LuH2S2Cl [P21/m] was studied in r2SCAN, where its static permittivity equals 7.1.

Measurements on Fe3Ge (Pm-3m) find an ordered moment of 2.2 μB (for Fe, by magnetisation measurements). iron germanide (Fe3Ge) [Pm-3n] was studied in PBEsol, where its spin polarisation near the Fermi level equals -8.97 % and its largest spin moment on one atom equals 2.289 μB.